Calculated properties

When RuAl2 (space group I4/mmm) is calculated with DFT (PBE), the average volume per atom is 14 Å^3/atom.

When Y2Se2Te (space group I-4m2) (at 4 GPa) is calculated with PET-MAD-S 1.6+D3(BJ) (machine-learned potential), the average volume per atom is 31 Å^3/atom.

We ran r2SCAN meta-GGA on Sr2NbZrO6 (space group P4/mmm) and found that its average volume per atom is 14 Å^3/atom.

When ZrTi2N3 (space group Immm) (-2% biaxial strain in the (001) plane) is calculated with MACE-MPA-0 (machine-learned potential), the average volume per atom is 10 Å^3/atom.

We ran DFT (PBE) on thortveitite-type indium germanate (at 5 GPa) and found that its average volume per atom is 13 Å^3/atom. As measured, In2Ge2O7 (C2/m) at ambient pressure has a volume of 12.73 Å³/atom (300 K, diffraction).

When Ta5NbC6 (space group Pmmm) (+3% equibiaxial strain in (001)) is calculated with CHGNet 0.3.0 (machine-learned potential), the average volume per atom is 12 Å^3/atom.

We ran SevenNet-l3i5 (machine-learned potential) on NiGe (space group F-43m) and found that its average volume per atom is 18 Å^3/atom. Experimentally, NiGe (Pnma) has a volume of 13.40 Å³/atom (diffraction).

We ran GFN1-xTB (tight binding) on Ga3Al3NAs5 (space group Pm) (-2.4% uniaxial strain along [001]) and found that its average volume per atom is 20 Å^3/atom.

When Ag2AlBC2 (space group P-6m2) is calculated with DFT (PBEsol), the average volume per atom is 12 Å^3/atom.

When indium antimonide (InSb) (+2.4% [111] uniaxial strain) is calculated with DFT (PBE), the average volume per atom is 37 Å^3/atom. Measurements on unstrained InSb (F-43m) find a volume of 33.98 Å³/atom (diffraction).

We ran CHGNet 0.3.0 (machine-learned potential) on rutile tantalum dioxide (space group P42/mnm) and found that its average volume per atom is 12 Å^3/atom. In experiments on TaO2 (I41/a), the volume is 11.31 Å³/atom (diffraction).

When BaLi2S2 (space group P-3m1) is calculated with DFT (PBE), the average volume per atom is 23 Å^3/atom.